Computed values

| Formula | Space group | Method | Remark | Cell volume per atom [Å³ per atom] | measured |
|---|---|---|---|---|---|
| cubic FeNaCs2Cl6 | - | LDA | - | 25.1 | volume 27.64 Å³/atom (300 K, diffraction) |
| KSi2P3 | C2/c | rVV10 | - | 22.9 | volume 22.44 Å³/atom (296 K, diffraction) |
| InGdBa2Se5 | Cmc21 | PBE0 | - | 30.6 | volume 29.57 Å³/atom (153 K, diffraction) |
| NiLu | Pnma | BLYP | - | 19.5 | - |
| rutile-type ZnF2 | - | BLYP | - | 12.5 | volume 11.55 Å³/atom (diffraction) |
| Cu3SbSe3 | Pnma | MS2 | - | 20.1 | volume 20.70 Å³/atom (diffraction) |
| SeO2 | P42/mbc | rVV10 | - | 15.2 | volume 14.65 Å³/atom (173 K, diffraction) |
| K2Mn(SO4)2·2H2O | P-1 | PBE | - | 12.6 | volume 11.94 Å³/atom (diffraction) |
| BiTeCl | P63mc | r2SCAN+D3 | - | 33.1 | - |
| helvine (Mn4Be3Si3O12S) | - | PBE+D3 | D3 may have made this false | 12.2 | volume 12.14 Å³/atom (diffraction) |
| perovskite SrGeO3 | - | rev-vdW-DF2 | - | 11.2 | SrGeO3 (C2/c): volume 15.91 Å³/atom (293 K, diffraction) |
| monazite-type CePO4 | - | revPBE | - | 13.3 | volume 12.48 Å³/atom (diffraction) |
| rock salt YS | - | optB86b-vdW | - | 20.8 | volume 20.65 Å³/atom (diffraction) |
| Pb5S2I6 | C2/m | PBE0 | - | 38.0 | volume 35.26 Å³/atom (diffraction) |
| CuRb2Cl4 | Cmce | LAK | - | 28.6 | volume 28.70 Å³/atom (diffraction) |
| chalcopyrite SnCdP2 | I-42d | r2SCANh | - | 25.4 | - |
| full-Heusler SnZrNi2 | - | vdW-DF-cx | - | 15.2 | volume 15.45 Å³/atom (diffraction) |
| HgCs2Cl4 | Pnma | PBE0 | - | 38.6 | volume 35.76 Å³/atom (295 K, diffraction) |
| Ti3GeC2 MAX phase | - | RPBE | - | 12.6 | - |
| ThSi2-type BaGe2 | - | PBEsol | - | 27.1 | volume 27.93 Å³/atom (diffraction) |
| Ag2KPS4 | I-42m | optB86b-vdW | - | 22.2 | volume 22.56 Å³/atom (diffraction) |
| BiAgP2S6 | P-1 | PBEsol | - | 21.8 | volume 21.67 Å³/atom (293 K, diffraction) |
| MoCdTeO6 | P-421m | AM05 | - | 14.3 | volume 14.05 Å³/atom (diffraction) |
| Cu2Mg | Fd-3m | r2SCAN | - | 14.1 | volume 14.42 Å³/atom (diffraction) |
| Pd3P2S8 | P-3m1 | revTPSS | - | 23.8 | volume 22.54 Å³/atom (diffraction) |
| TmAu2 | I4/mmm | PBEsol | - | 19.5 | volume 19.69 Å³/atom (diffraction) |
| full-Heusler TiRu2Ge | - | rVV10 | - | 14.3 | - |
| Pb3BiP3O12 | Cc | PBE | - | 15.6 | - |
| VAgCs2S4 | Fddd | PBE | - | 32.7 | volume 30.87 Å³/atom (diffraction) |
| Sc5Si3 | P63/mcm | PBE+D3 | - | 18.9 | - |
| half-Heusler CoZrSb | - | PBE+U | - | 18.8 | - |
| Cs4GeP4Se12 | Pca21 | vdW-DF2 | - | 35.7 | volume 32.01 Å³/atom (293 K, diffraction) |